Calculated properties

PBE+D3 predicts that perovskite KZnF3 in Pm-3m (+1% uniaxial strain along [001]) has a mean atomic volume of 14 A^3/atom. When unstrained KZnF3 (Pm-3m) is measured, the volume is 13.29 Å³/atom (diffraction).

PET-MAD-S 1.6 (machine-learned potential) predicts that AuS2Y in P3m1 has a mean atomic volume of 24 A^3/atom.

HSE06@PBE predicts that MgO2Sn in Imma has a calculated band gap of 2.3 eV.

r2SCAN+rVV10 predicts that Ag7In3 in P3m1 has a near-Fermi-level density of states (DOS, window half-width ≈ 0.2 eV) of 0.317 states/eV per atom.

DFT-LDA gives SrTiO3 in R3m (+2.25% biaxial strain in the (11-20) plane, other dimensions held) a mean in-plane normal stress in the tension-positive convention of 8.138 GPa.

PBE+D3(BJ) gives NbS7SeW3 in Pm ((001) plane strained biaxially by +2%) a longest W bond length in the first coordination shell of 2.553 Å and an out-of-plane strain ε_⊥ for the (001) orientation of -0.495 %.

GGA-PBEsol gives CaGeHgSb2 in P-6m2 ((0001) plane strained biaxially by -2.4%) a calculated band gap of 0.0 eV.

MACE-MPA-0 (machine-learned potential) predicts that GeTi in F-43m (lattice fixed to that of SnGe) (remark: without LO-TO splitting) has an ω_max(Γ) of 183 cm⁻¹.

revPBE+D3(BJ) predicts that a sheet of BiSb5Se3Te6 (+0.75% uniaxial strain along a shortest lattice vector) has a direction-averaged hole mass m_h (harmonic mean) of 0.403 m_0.

GGA-PBE predicts that Al2Ni3 in P4/mmm (+2.25% (001) biaxial strain, out-of-plane dimension fixed) (remark: doubtful) has a largest local spin magnetic moment μ_spin of 0.221 μ_B.

DFT-LDA gives CoPt2NiAl4 in Pm (remark: doubtful: it includes the strain energy of another functional's geometry) an enthalpy of formation of -0.8 eV atom⁻¹.

r²SCAN gives Mo3N2W in C2/m ((010) plane strained biaxially by +1%) a mean atomic volume of 12 A^3/atom.

r2SCAN+D3(BJ)-ATM predicts that a 2D form of SSeSn has an E_vac − E_CBM of 5.3 eV.

HSE gives Cu2GaInO4 in P-3m1 ((0001) plane strained biaxially by +1.2%) a calculated smallest direct gap of 2.713 eV.

MACE-MPA-0+D3(BJ) (machine-learned potential) gives ZnSn3O4 in I4mm a lowest zone-centre optic mode frequency (negative when imaginary) of 77.05 cm⁻¹.

r²SCAN predicts that CoHO2 in Cmcm has an enthalpy of formation of -1.2 eV atom⁻¹.

MACE-MPA-0 (machine-learned potential) gives O2PbRb2 in P2_12_12_1 a polycrystalline shear modulus in the Voigt-Reuss-Hill approximation of 10.73 GPa, a VRH-averaged elastic modulus E of 25.71 GPa, a Poisson's ratio from the Hill-averaged bulk and shear moduli of 0.198, an aggregate compressional wave velocity V_P of 2.347 km/s, a polycrystalline shear wave velocity of 1.440 km/s and a Debye temperature (elastic) of 159.1 K.

PBE+D3(BJ) gives TaSnMo2Se8 in P-6m2 an enthalpy of formation of -0.5 eV atom⁻¹.

GGA-PBEsol predicts that C2GeLu6Zn in P4/mmm has a mean atomic volume of 20 A^3/atom.

HSE06@PBE predicts that rock-salt BaO in Fm-3m has a calculated band gap of 3.5 eV. Measurements on it find a band gap of 4.0 eV (rocksalt).

MACE-MPA-0 (machine-learned potential) gives orthorhombic KNbO3 (starting from the Amm2 structure) a mean atomic volume of 14 A^3/atom. As measured, it has a volume of 12.94 Å³/atom (diffraction).

HSE06@PBE gives In2AlAs3 in I-4m2 (on the lattice of In2AlP3) a calculated smallest direct gap of 1.703 eV.

GGA-PBEsol predicts that SnGe2SiO8 in Cmm2 has a polycrystalline shear modulus in the Voigt-Reuss-Hill approximation of 130.0 GPa, a VRH-averaged elastic modulus E of 328.7 GPa and a direction-averaged hole mass m_h (harmonic mean) of 1.332 m_0.

BLYP predicts that B5N8Sc3 in C2 (lattice fixed to that of Al3B5N8) (remark: doubtful) has a direction-averaged hole mass m_h (harmonic mean) of 1.670 m_0.

GGA-PBEsol gives Ru5Ni3 in Im-3m an enthalpy of formation of 0.4 eV atom⁻¹.

GGA-PBE predicts that CrMoO6Sr2 in P4/mmm ((001) plane strained biaxially by +2%) (remark: not the ground state) has a near-Fermi-level density of states (DOS, window half-width ≈ 0.2 eV) of 0.307 states/eV per atom, a spin polarisation of the electronic states near the Fermi level of 8.12 % and a largest local spin magnetic moment μ_spin of 2.287 μ_B.

PET-OMAD-S (machine-learned potential) gives ε-Cu3Sn in Pmmn ((001) plane strained biaxially by -1.5%) a strain-induced change in total energy of 3.103 meV/atom and a mean in-plane normal stress in the tension-positive convention of -2.427 GPa.

r²SCAN gives CSiTaW in R3m ((0001) plane strained biaxially by +2%) a near-Fermi-level density of states (DOS, window half-width ≈ 0.2 eV) of 0.688 states/eV per atom and an average v_F of 4.222 10⁵ m/s.

GFN1-xTB (tight binding) predicts that Mo3S4Se4W in Pm ((001) plane strained biaxially by -1%) (remark: doubtful: it relaxed to a cell whose proportions differ from the given one's by over 8%) has a CBM effective mass of 0.90 m_0.

PBE+D3(BJ) gives PtS4Sn in P2/m ((001) plane strained biaxially by -2%) a unit-cell edge length a of 5.194 Å, a cell length b of 3.556 Å, a cell parameter along the c axis of 6.308 Å, a ρ_calc of 6.302 g/cm3, an average nearest-neighbour interatomic distance of 2.423 Å and a minimum first-shell coordination distance d_min of S of 2.390 Å.

GGA-PBEsol predicts that Co2Fe2Mn in Fmmm ((001) plane strained biaxially by +2.25%) has a longest Fe bond length in the first coordination shell of 2.474 Å and an out-of-plane strain ε_⊥ for the (001) orientation of -1.606 %.

GGA-PBEsol predicts that NaCl-type AgCl (uniaxial strain ∥ [110]: +1.5%) has a lowest zone-centre optic mode frequency (negative when imaginary) of 110.0 cm⁻¹, an average high-frequency dielectric constant of 5.468 and a static refractive index n(0) averaged over directions of 2.338. When unstrained AgCl (Fm-3m) is measured, the electronic permittivity is 3.92 (298 K). When unstrained AgCl (cubic, Fm-3m) is measured, the refractive index is 2.071 (293 K).